Calculated properties

According to r²SCAN+D3(BJ), CaHBr (P4/nmm) (+1% biaxial strain in the (001) plane) has an average volume per atom of 19.3 Å^3/atom. Measurements on unstrained CaHBr (P4/nmm) find a volume of 19.62 Å³/atom (diffraction).
According to HSEsol, a 2D form of CoCl2 (cobalt(II) chloride) (+2% uniaxial strain in its plane, at right angles to a shortest lattice vector) has a maximum site-projected spin moment of 2.672 Bohr magnetons.
At the PBE level, MnInGaO4 (R3m) (remark: not the ground state) shows a ρ_calc of 5.756 g/cc, an average distance from each atom to its closest neighbor of 2.030 Å, a lattice parameter a of 3.389 Å, a c-axis lattice parameter of 26.40 Å and an average distance from the Mn site to its 5 nearest neighbors of 2.155 Å.
At the PBEsol level, a sheet of Nb3S4Se2 shows an average distance from each atom to its closest neighbor of 2.478 Å, a thickness between the outermost atoms of 3.462 Å, a lattice parameter a of 3.343 Å, a b-axis length of 17.33 Å and an average distance from the Nb site to its 6 nearest neighbors of 2.502 Å.